{"compound": "CuZnSn2O6", "space_group": "R3", "method": "PBE+D3", "net magnetic moment μ [μB per atom]": 0.10}
{"compound": "La₂ScTiO₆", "space_group": "P4/mmm, #123", "method": "DFT (PBEsol)", "net magnetic moment μ [μB per atom]": 0.03}
{"compound": "alpha-GdB₃O₆", "method": "PBE0", "net magnetic moment μ [μB per atom]": 0.70}
{"compound": "FeCrSiGe", "space_group": "P2₁, #4", "method": "DFT (LDA)", "net magnetic moment μ [μB per atom]": 0.39}
{"compound": "CdCrSe₂", "space_group": "R3m, #160", "system": "ε_[112̄0] = -1%, uniaxial", "method": "DFT (PBEsol)", "net magnetic moment μ [μB per atom]": 1.00}
{"compound": "Cu₂Co₂N", "space_group": "P4/mmm, #123", "method": "DFT (PBEsol)", "net magnetic moment μ [μB per atom]": 0.55}
{"compound": "L10 NiFe", "system": "-0.75% (001) biaxial strain", "expt.": "unstrained Fe0.5Ni0.5 (alloy, Fm-3m): saturation moment per atom 1.69 μB (experimental value quoted from Swartzendruber et al.)", "method": "DFT (PBEsol)", "net magnetic moment μ [μB per atom]": 1.59}
{"compound": "Fe₃Ni₂", "space_group": "P4/mmm, #123", "expt.": "Fe0.6Ni0.4 (alloy, Fm-3m): saturation moment per atom 1.8 μB (experimental value quoted from Swartzendruber et al.)", "method": "DFT (LDA)", "net magnetic moment μ [μB per atom]": 0.98}
{"compound": "Fe3PtNi8", "space_group": "Pmmm", "system": "-3% biaxial strain in the (100) plane", "method": "DFT (PBEsol)", "net magnetic moment μ [μB per atom]": 1.17}
{"compound": "BaSrNiWO₆", "space_group": "F4̄3m, #216", "system": "uniaxial strain ∥ [001]: +1.6%, transverse dimensions constant", "method": "DFT (PBEsol)", "net magnetic moment μ [μB per atom]": 0.20}
{"compound": "CoAg₂Cu", "space_group": "R3m, #160", "system": "uniaxial strain ∥ [0001]: -3%, transverse dimensions constant", "method": "DFT (LDA)", "net magnetic moment μ [μB per atom]": 0.37}
{"compound": "CoNi3", "space_group": "R-3m", "system": "+3% biaxial strain in the (0001) plane, other dimensions held", "expt.": "unstrained CoNi3 (Fm-3m): saturation moment per atom 0.9 μB (extrapolated to 0 K and infinite field, magnetic induction)", "method": "DFT (PBEsol)", "net magnetic moment μ [μB per atom]": 0.90}
{"compound": "Fe₃SSe₂", "space_group": "P4/nmm, #129", "system": "-0.8% (001) biaxial strain", "method": "rev-vdW-DF2", "net magnetic moment μ [μB per atom]": 0.01}
{"compound": "Ir2CoAl3", "space_group": "C2/m", "method": "DFT (PBE)", "net magnetic moment μ [μB per atom]": 0.03}
{"compound": "Co₂Ni₅", "space_group": "Immm, #71", "system": "uniaxial strain ∥ [100]: +2%, transverse dimensions constant", "method": "DFT (PBEsol)", "net magnetic moment μ [μB per atom]": 0.91}
{"compound": "Fe₃CoB₄", "space_group": "Imm2, #44", "method": "DFT (PBEsol)", "net magnetic moment μ [μB per atom]": 0.51}
{"compound": "rock-salt ErAs", "method": "DFT (PBEsol)", "net magnetic moment μ [μB per atom]": 1.37}
{"compound": "Nb₂MnSi₆", "space_group": "C222, #21", "method": "DFT (PBEsol)", "net magnetic moment μ [μB per atom]": 0.10}
{"compound": "CrN", "space_group": "I4/mmm", "system": "+2.4% biaxial strain in the (001) plane, other dimensions held", "method": "DFT (PBE)", "net magnetic moment μ [μB per atom]": 0.00}
{"compound": "Na₂Mn₂O₃F₂", "space_group": "C2/m, #12", "method": "DFT (r2SCAN)", "net magnetic moment μ [μB per atom]": 0.89}
{"compound": "V2S3Se", "system": "sheet, on the lattice of Mo2S3Se", "method": "DFT (LDA)", "net magnetic moment μ [μB per atom]": 0.05}
{"compound": "W4VN5", "space_group": "I4/m", "system": "at 4.5 GPa", "method": "DFT (PBE)", "remark": "doubtful", "net magnetic moment μ [μB per atom]": 0.22}
{"compound": "CoMnV2O7", "space_group": "C2", "system": "+3% uniaxial strain along [010]", "method": "DFT (PBEsol)", "net magnetic moment μ [μB per atom]": 0.72}
{"compound": "Cd₂MnZnTe₄", "space_group": "Cm, #8", "system": "ε_[100] = +3%, uniaxial", "method": "DFT (PBE)", "net magnetic moment μ [μB per atom]": 0.62}